DFT results

## ordered Al2BiAs0.5Sb0.5 (P-42m)
r2SCAN results
B_0: 54 GPa

## white tin (Sn)
vdW-DF-cx results
frequency of the lowest Γ-point optical mode (negative values denote imaginary frequencies): 40.26 cm-1

## Ba8Bi2AsP (Amm2)
PBEsol+D3(BJ) results
remark: doubtful: it includes the strain energy of another functional's geometry
E_f: -0.78 eV/atom

## ordered Hg0.5Zn0.5Te (P3m1)
MACE-MPA-0+D3(BJ) (machine-learned potential) results
remark: without LO-TO splitting
highest optical phonon frequency at Γ: 168 cm-1

## Co3 Li2 Ni1 O8 (R3m), at 3 GPa
PBE results
magnetization M: 0.06 μB/atom

## B1 H4 Na1 O4 (P21/c), at 0.5 GPa
PBE+D3(BJ) results
maximum first-shell Na–neighbour separation r_max: 2.481 angstrom
change in cell volume: -1.560 %

## KO3Cl (R3m), on the lattice of KO3Br
GW (G0W0 from PBE) results
calculated E_g (direct): 8.738 eV
measured: unstrained KO3Cl (P21/m): band gap 8.0 eV (reflection and photoemission yield spectra)

## ordered Ba0.5Sr0.5TiO3 (Pmm2)
PBE results
unit-cell parameter a: 3.955 angstrom
b: 7.909 angstrom
unit-cell parameter c: 4.095 angstrom
volumetric mass density: 5.401 g/cm3
average nearest-neighbor distance ⟨d_NN⟩: 2.072 angstrom

## S (Pm-3m), +1% uniaxial strain along [111]
vdW-DF-C09 results
D(E) averaged from about 0.2 eV below to about 0.2 eV above E_F: 0.461 states/eV per atom
mean Fermi velocity ⟨v_F⟩: 14.83 10⁵ m/s

## O9 Pb3 Sn1 Zr2 (Cmmm)
WC results
average volume per atom: 14.2 Å^3/atom

## 2H-AlP
PBEsol results
Hill shear modulus: 43.81 GPa
Young's modulus (Voigt–Reuss–Hill average): 112.5 GPa
elastic constant C11: 151.4 GPa
elastic constant C12: 61.20 GPa
elastic constant C13: 46.15 GPa

## Cd1 I4 Sn1 (C2/m)
LDA results
hole conductivity effective mass (directional harmonic mean): 0.828 m_0
Hill shear modulus: 8.53 GPa
Young's modulus (Voigt–Reuss–Hill average): 22.12 GPa

## Mo1 N2 Ti1 (P4/mmm)
PW91+SOC results
calculated band gap: 0.00 eV

## ordered Mg0.2Zn0.8O (I-4m2), at 2.5 GPa
r2SCAN results
conduction-band effective mass: 0.24 m_0

## Sn5Ge7 (P3)
PET-OMat-S (machine-learned potential) results
Hill shear modulus: 29.28 GPa
Young's modulus (Voigt–Reuss–Hill average): 72.78 GPa
elastic constant C11: 86.80 GPa
elastic constant C12: 30.65 GPa
elastic constant C13: 21.24 GPa
elastic constant C33: 104.7 GPa

## Co1 Rh1 (R-3m)
PBEsol results
mean Fermi velocity ⟨v_F⟩: 3.595 10⁵ m/s
DOS spin polarization near E_F: -16.38 %
maximum site-projected spin moment: 1.718 Bohr magnetons
orientationally averaged unscreened plasma frequency: 7.680 eV
ħω_p,ab: 7.976 eV
c-axis Drude plasma frequency: 7.050 eV

## S2 Si1 (P21/c)
r²SCAN+D3(BJ) results
remark: doubtful: it includes the strain energy of another functional's geometry
E_f: -0.82 eV/atom
measured: S2 Si1 (Ibam): formation enthalpy -250.6 kJ/mol, or -0.8658 eV/atom (298 K)

## Bi1 Cu1 Pd1 Sn1 (Pmm2)
WC results
D(E) averaged from about 0.2 eV below to about 0.2 eV above E_F: 0.475 states/eV per atom

## cubic SrTiO3 (Pm-3m), +4.5% biaxial strain in the (001) plane, other dimensions held
HSE06 results
calculated E_g (direct): 3.478 eV
measured: unstrained SrTiO3 (cubic perovskite, Pm-3m): smallest direct gap 3.77 eV (single crystal, 300 K, spectroscopic ellipsometry)

## AuBe5-type HfNi5
PBE results
E_f: -0.35 eV/atom

## Cd4 Ir1 Sr1 (Pmma), -1.5% biaxial strain in the (001) plane
PET-MAD-S 1.6 (machine-learned potential) results
strain energy E_s: 2.652 meV/atom
average in-plane stress (σ_xx + σ_yy)/2 (tensile > 0): -1.208 GPa

## Ga1 In1 O3 (Cm)
HSEsol results
calculated E_g (direct): 2.649 eV
measured: Ga1 In1 O3 (β-Ga2O3 type, C2/m): band gap 3.3 eV (approximate)

## Ge2 O8 Si1 Zr1 (C2), C2 order with 50% unlike pairs
PW91 results
remark: doubtful: it includes the strain energy of another functional's geometry
relative energy taking the C2 atomic ordering with 100% unlike-species pairs as zero: -6.458 meV/atom

## Bi2 Fe1 O6 Sc1 (R3), -2% biaxial strain in the (0001) plane
HSE06 results
magnetization M: 0.50 μB/atom

## ordered Sn0.5Si0.5O2 (P21/c), -2.4% biaxial strain in the (001) plane
PBEsol results
hole conductivity effective mass (directional harmonic mean): 1.375 m_0
strain energy E_s: 16.00 meV/atom
average in-plane stress (σ_xx + σ_yy)/2 (tensile > 0): -10.88 GPa

## TaNbCo6 (P4/mmm), +0.8% uniaxial strain along [001]
PBE results
D(E) averaged from about 0.2 eV below to about 0.2 eV above E_F: 1.025 states/eV per atom
strain energy E_s: 0.614 meV/atom
applied uniaxial stress (σ > 0 for tension): 2.112 GPa

## Pb2 Se4 Si1 (P21/c), +2% uniaxial strain along [001]
HSE06@PBE results
calculated E_g (direct): 2.294 eV

## Cu2 O5 Zn3 (R3m)
r2SCAN results
D(E) averaged from about 0.2 eV below to about 0.2 eV above E_F: 0.526 states/eV per atom

## Cu2 Ga1 O4 Sc1 (P-3m1)
r2SCAN results
remark: without LO-TO splitting
highest optical phonon frequency at Γ: 753 cm-1

## Cr1 Si1 Te3, nanosheet
MS2 results
calculated band gap: 0.62 eV

## tetragonal WO3 (P4/nmm), -3% biaxial strain in the (001) plane, other dimensions held
PBEsol results
remark: without LO-TO splitting
highest optical phonon frequency at Γ: 1153 cm-1

## O3 Sn1 Zn2 (C2)
SevenNet-l3i5 (machine-learned potential) results
E_f: -1.22 eV/atom